Calculated properties

formula  space group  system  method  result  measured
dry ice (carbon dioxide)  -  at 3 GPa  HSE06+D3  calculated smallest direct gap 8.863 eV; hole mass (harmonic mean over directions) 3.572 m_e  -
C6H2B2Cl2Te4  P-1  at 2 GPa  HSE06+D3  calculated smallest direct gap 2.749 eV; hole mass (harmonic mean over directions) 1.015 m_e  -
MgCaC2N4  R-3m  -  DD-r2SCANH  calculated smallest direct gap 6.393 eV  -
Mg2GeO4  Cmc21  -  r²SCAN  calculated smallest direct gap 4.275 eV  Mg2GeO4 (spinel, Fd-3m): optical gap = 5.1 eV (film, spectroscopic ellipsometry)
C16H12S2  P21  -  HSE06+D3  calculated smallest direct gap 3.558 eV  -
C16H8O3  P212121  -  PBE0-1/3  calculated smallest direct gap 5.050 eV  -
gallium aluminum nitride (Ga2AlN3)  P3m1  +2% biaxial strain in the (0001) plane, other dimensions held  evGW0@r2SCAN  calculated smallest direct gap 3.923 eV  Ga2AlN3 (alloy, P63mc): band gap = 4.09 eV (film, photoluminescence peak)
PdTeO3  P21/m  -1% biaxial strain in the (001) plane  LDA  calculated smallest direct gap 0.631 eV  -
Zn2Pb2SeTe3  P-4m2  -  r2SCANh  calculated smallest direct gap 1.515 eV; median energy of the optical transitions 4.126 eV  -
cubic caesium lead chloride  Pm-3m  +2% uniaxial strain along [110]  GLLB-SC  calculated smallest direct gap 3.534 eV  -
Pb2SeBr2  R-3m  -1.2% uniaxial strain along [1-100]  rev-vdW-DF2  calculated smallest direct gap 1.373 eV  -
GaBP2  P-4m2  -  optB88-vdW  calculated smallest direct gap 0.930 eV  -
Pb2Sn4S3Te3  P3m1  -  HSE  calculated smallest direct gap 0.363 eV  -
C7H4Cl2Se  P21/m  -  DD-RSH-CAM  calculated smallest direct gap 2.718 eV  -
AlGa2B2As5  Cm  -0.5% biaxial strain in the (010) plane  GGA-PBEsol  calculated smallest direct gap 0.294 eV  -
cubic PbZrO3  Pm-3m  -  GGA-PBEsol  calculated smallest direct gap 2.355 eV  -
AlBiPAs  Cm  -  evGW0@r2SCAN  calculated smallest direct gap 1.165 eV  -
dibarium silicate  P21/m  -3.6% biaxial strain in the (100) plane, other dimensions held  LDA  calculated smallest direct gap 4.697 eV  -
zirconium titanium oxide (Zr3TiO8)  I-42m  -  HSE  calculated smallest direct gap 5.254 eV; hole mass (harmonic mean over directions) 1.617 m_e  -
Zn3Pb3Se5Te  P3m1  -  SCAN  calculated smallest direct gap 0.906 eV  -
YZnPTe  R-3m  -  HSE06+D3  calculated smallest direct gap 0.731 eV  -
MgCd3S2Se2  Cmmm  +1% uniaxial strain along [010], other dimensions held  HSE  calculated smallest direct gap 0.542 eV  -
lithium aluminum carbide (LiAlC)  P63/mmc  -  GW (G₀W₀@PBE)  calculated smallest direct gap 2.796 eV  -
Al4P3Bi  I-42m  on the lattice of Ga4P3Bi  GGA-PBEsol  calculated smallest direct gap 0.870 eV  -